Computed values

According to DFT-LDA, TiMoS3Te [P3m1] (at the lattice parameters of ZrMoS3Te) has a density of states within about 0.2 eV of the Fermi level of 0.573 states/eV per atom.
At the WC level, Pd3Ni3GeSi2 [P-6] (under biaxial strain of -1% in the (0001) plane) shows a density of states within about 0.2 eV of the Fermi level of 0.263 states/eV per atom, an energy relative to the unstrained cell of 1.455 meV/atom and a mean in-plane stress, positive in tension of -1.639 GPa.
At the DFT (PBEsol) level, CuAl3 [P4/mmm] shows a density of states within about 0.2 eV of the Fermi level of 0.295 states/eV per atom, a mean Fermi velocity of 11.12 10⁵ m/s, a shear modulus (Hill average) of 51.08 GPa, a Young's modulus (Hill average) of 130.8 GPa, an energy relative to the P-3m1 structure of -73.80 meV/atom and a Poisson's ratio (Hill average) of 0.280.
At the DFT (PBE) level, AgCdN [P63/mmc] (remark: doubtful) shows a density of states within about 0.2 eV of the Fermi level of 0.163 states/eV per atom.
According to revPBE, rock-salt VH [Fm-3m] has a density of states within about 0.2 eV of the Fermi level of 0.824 states/eV per atom and a mean Fermi velocity of 2.843 10⁵ m/s.
According to DFT (PBE), MgBNi3 [Pm-3m] (at the lattice parameters of MgCNi3) has a density of states within about 0.2 eV of the Fermi level of 0.740 states/eV per atom, a largest spin moment on one atom of 0.000 μB, a Drude plasma energy (mean over directions) of 3.984 eV and a resistivity times mean free path, ρλ (mean over directions) of 9.287 10⁻¹⁶ Ω m².
In the lab, TaSe2 (P63/mmc) shows a plasma energy of 0.746 eV (single crystal, along c, polarised reflectivity) and a plasma energy of 0.746 eV (along c, from the spectral weight below 2,000 cm⁻¹, by infrared reflectivity, on a single crystal). According to PBE+D3(BJ), TaSe2 [R-3m] has a density of states within about 0.2 eV of the Fermi level of 0.523 states/eV per atom, a mean Fermi velocity of 5.319 10⁵ m/s, a Drude plasma energy (mean over directions) of 4.473 eV, a Drude plasma energy (in the basal plane) of 5.233 eV, a Drude plasma energy (along c) of 2.291 eV and a resistivity times mean free path, ρλ (mean over directions) of 14.28 10⁻¹⁶ Ω m².
At the DFT (PBEsol) level, Au4VO4 [I-42m] shows a density of states within about 0.2 eV of the Fermi level of 0.354 states/eV per atom.
At the DFT-LDA level, rutile IrO2 (+2% strain applied along the [001] axis) shows a density of states within about 0.2 eV of the Fermi level of 0.512 states/eV per atom.
According to DFT-LDA, Ge2Ga2Te5 [P-3m1] has a density of states within about 0.2 eV of the Fermi level of 0.355 states/eV per atom.
At the optB88-vdW level, CdIn2SnO6 [P-6m2] shows a density of states within about 0.2 eV of the Fermi level of 0.096 states/eV per atom.
At the DFT (PBE) level, Hf2TiNbN4 [Cmmm] (+1% biaxial strain parallel to (001), zero out-of-plane strain) shows a density of states within about 0.2 eV of the Fermi level of 0.413 states/eV per atom.
At the DFT-LDA level, TaWSSe3 [P3m1] (-3% strain applied along the [11-20] axis) shows a density of states within about 0.2 eV of the Fermi level of 0.455 states/eV per atom.
According to DFT (PBE), AlSn [P-6m2] has a density of states within about 0.2 eV of the Fermi level of 0.411 states/eV per atom.
At the r2SCAN meta-GGA level, PrN [Fm-3m] shows a density of states within about 0.2 eV of the Fermi level of 3.240 states/eV per atom, a mean Fermi velocity of 0.500 10⁵ m/s, a spin polarisation near the Fermi level of 96.44 % and a largest spin moment on one atom of 1.763 μB.
At the DFT (PBEsol) level, CdIn2SnSb4 [Cm] (-0.75% biaxial strain in the (001) plane) (remark: doubtful) shows a density of states within about 0.2 eV of the Fermi level of 0.049 states/eV per atom.